Q: What does r²SCAN give for Mn2 O3 Zn1 (P-3m1, no. 164)?
A: The V/N is 10.4 Å³/atom.

Task: estimate the r²SCAN result for Ac2 O4 Sr1 (R-3m, no. 166).
Answer: V/N 18.3 Å³/atom

Task: estimate the HSE06 result for Ba2 O6 Pa1 Y1 (R-3, no. 148).
Answer: computed energy band gap 5.51 eV

Task: estimate the r²SCAN+U result for Fe1 O8 Sb1 V2 (Imm2, no. 44).
Answer: maximum local moment m_max 3.98 Bohr magnetons, magnetization 0.00 T and energy gain of the FM state over the most stable alternative spin configuration -23 meV per magnetic atom

Q: What does r²SCAN give for Gd1 N1 Sn1 Yb2 (P4/mmm, no. 123)?
A: The ρ_calc is 9.53 g/cm³, the energy above the lowest-energy combination of other phases is -25 meV per atom, the crystal binding energy relative to isolated atoms is 4.44 eV/atom and the D(E_F) is 0.82 per eV per atom.

Task: estimate the r²SCAN+U fit to orders result for Br7 Cs3 V2 (Cmmm, no. 65) (transition: Néel).
Answer: θ_CW (fit to energies of magnetic configurations) -415 K

Task: estimate the r²SCAN result for Cr1 Os4 (P6_3/mmc, no. 194).
Answer: E_form 0.08 eV/atom

Q: What does r²SCAN+rVV10 give for Ag1 Bi1 Po2 (Pnma, no. 62)?
A: The modulus of rigidity (G) is 13 GPa and the Young modulus is 36 GPa.

Q: What does r²SCAN+U give for Ca1 Fe1 Mo2 O8 (Immm, no. 71) (remark: the magnetic order is undecided)?
A: The net magnetic moment μ is 0.33 Bohr magnetons per atom.

Q: What does r²SCAN give for O6 Se2 Ti1 (P2_1/c, no. 14)?
A: The net magnetic moment μ is 0.00 Bohr magnetons per atom.

Task: estimate the r²SCAN result for CaFe2S4 (C2/c).
Answer: maximum local moment m_max 3.31 Bohr magnetons, magnetization 0.00 T and energy gain of the FM state over the most stable alternative spin configuration -481.2 meV per magnetic atom

Task: estimate the r²SCAN result for Sn2P2O7 (I41md).
Answer: V/N 39.5 Å³/atom
As measured, Sn2P2O7 (P-1) has a volume of 15.19 Å³/atom (293 K, diffraction).

Task: estimate the r²SCAN result for Rh1 Sn4 (R-3m, no. 166).
Answer: E_form -0.19 eV/atom

Q: What does r²SCAN give for Rb3Gd2O5 (P2/m)?
A: The V/N is 22.1 Å³/atom.

Q: What does r²SCAN give for Hg2 O6 Rh1 Ta1 (R-3, no. 148)?
A: The net magnetic moment μ is 0.00 Bohr magnetons per atom.

Task: estimate the r²SCAN+rVV10 result for F6 Hg1 Mn1 (R-3, no. 148).
Answer: ρ_calc 6.03 g/cm³, energy above the lowest-energy combination of other phases -74 meV per atom and crystal binding energy relative to isolated atoms 3.51 eV/atom

Task: estimate the r²SCAN+U result for CrW2O6 (P42/mnm).
Answer: V/N 11.0 Å³/atom

Task: estimate the PBE result for Hf1 Nb1 Ru2 (Fm-3m, no. 225).
Answer: ρ_calc 11.90 g/cm³, energy above the lowest-energy combination of other phases 22 meV per atom, crystal binding energy relative to isolated atoms 7.19 eV/atom and D(E_F) 0.92 per eV per atom

Task: estimate the r²SCAN+rVV10 result for Br2 F1 I1 Mn2 (Cm, no. 8).
Answer: ρ_calc 4.79 g/cm³, energy above the lowest-energy combination of other phases 109 meV per atom and crystal binding energy relative to isolated atoms 3.47 eV/atom

Task: estimate the r²SCAN+rVV10 result for Cl1 I1 W1 (P1, no. 1) (no spin).
Answer: E_form -0.56 eV/atom

Q: What does r²SCAN give for Cu1 N1 Ti2 (P6_3/mmc, no. 194)?
A: The ρ_calc is 5.81 g/cm³, the energy above the lowest-energy combination of other phases is 108 meV per atom, the crystal binding energy relative to isolated atoms is 5.50 eV/atom and the D(E_F) is 0.42 per eV per atom.

Task: estimate the PBE result for Ca2AuBi (P21/m).
Answer: V/N 29.1 Å³/atom

Task: estimate the HSE06 result for titanium orthosilicate (TiSiO4) (Imm2, no. 44).
Answer: computed energy band gap 5.79 eV

Q: What does DD-r²SCANH with spin-orbit coupling give for La1 Li1 S2 (R-3m, no. 166)?
A: The difference between the lowest direct and fundamental band gaps (E_dir − E_g) in DD-r2SCANH is 0.66 eV.

Task: estimate the r²SCAN+rVV10 result for Cu3PS4 (Pmn21).
Answer: E_form -0.38 eV/atom

Q: What does PBE give for Ge1 Pd1 Tm1 (Imm2, no. 44)?
A: The V/N is 19.2 Å³/atom.

Q: What does r²SCAN give for Mn2 Sb3 V1 (P6_322, no. 182)?
A: The maximum local moment m_max is 3.95 Bohr magnetons, the magnetization is 0.88 T, the magnitude of the spin polarization at the Fermi level is 36 % and the energy gain of the FM state over the most stable alternative spin configuration is 23 meV per magnetic atom.

Q: What does r²SCAN give for B4 Re1 Y1 (Pbam, no. 55)?
A: The E_form is -0.64 eV/atom.

Q: What does HSE06+D3 give for I1 Nb1 O2 (Pnma, no. 62)?
A: The net magnetic moment μ is 0.00 Bohr magnetons per atom.

Q: What does r²SCAN+rVV10 give for I6 Li2 Zr1 (P-31m, no. 162)?
A: The ρ_calc is 4.82 g/cm³ and the crystal binding energy relative to isolated atoms is 3.15 eV/atom.

Q: What does r²SCAN give for Li2 Ni7 (P-31m, no. 162)?
A: The energy gain of the FM state over the most stable alternative spin configuration is 26 meV per magnetic atom.

Q: What does r²SCAN+U give for Fe4 Na3 O8 (C2/m, no. 12) (remark: the magnetic order is undecided)?
A: The net magnetic moment μ is 0.73 Bohr magnetons per atom.